Calculated properties

ZrN (zirconium mononitride) (#194), (10-10)-oriented surface, slab thickness = 10.9 Å / DFT-LDA / density of states within about 0.2 eV of the Fermi level 0.394 states/eV per atom
InGaS<sub>3</sub> (#161) / GGA-PBEsol / lowest optical phonon at the zone centre (negative if imaginary) 65.71 cm⁻¹
MgZn<sub>3</sub>O<sub>4</sub> (#38), (010)-oriented surface, slab thickness = 7.8 Å / GGA-PBEsol / ionization potential 5.94 eV
RbInBr<sub>4</sub> (#14), (010)-oriented surface, slab thickness = 3.6 Å / r²SCAN / theoretical smallest direct gap 2.959 eV
TlAlF<sub>4</sub> (thallium tetrafluoroaluminate) (#140), Zn substitutional on Al, 1 of 4 replaced / GGA-PBE / lattice constant a 5.253 Å / lattice constant c 13.06 Å / mean distance from the doped site to its 6 nearest neighbours 2.030 Å / change in volume per atom 3.030 %
alpha-lithium aluminum oxide / PW91 (remark: doubtful: it includes the strain energy of another functional's geometry) / energy of formation -2.83 eV per atom [observed: LiAlO2 (P41212): formation enthalpy = -1190 kJ/mol (298 K, Kubaschewski's thermochemical tables)]
VOCl (Pmmn), sheet, 2 layers / PBE+D3(BJ) / density of states within about 0.2 eV of the Fermi level 0.750 states/eV per atom / spin polarisation near the Fermi level 100 % / largest spin moment on one atom 1.881 μB
Ga<sub>2</sub>TeSe (#156) / MACE-MPA-0+D3(BJ) (machine-learned potential) / energy of formation -0.45 eV per atom
Sn4P3 (R-3m), (10-11) surface, 6.9 Å film / GGA-PBE / surface energy 0.49 J/m²
In<sub>2</sub>SeS (#8), nanosheet, number of layers: 2 / HSE06@PBE (remark: doubtful) / electron affinity 4.29 eV
tetragonal tungsten disilicide, (110)-oriented surface, slab thickness = 11.3 Å / DFT-LDA / work function 4.56 eV [observed: WSi2 (I4/mmm): work function = 4.7 eV (300 K)]
B2 NiMn (Pm-3m), (110) surface, 4.1 Å film / r²SCAN / net moment 2.36 μB per atom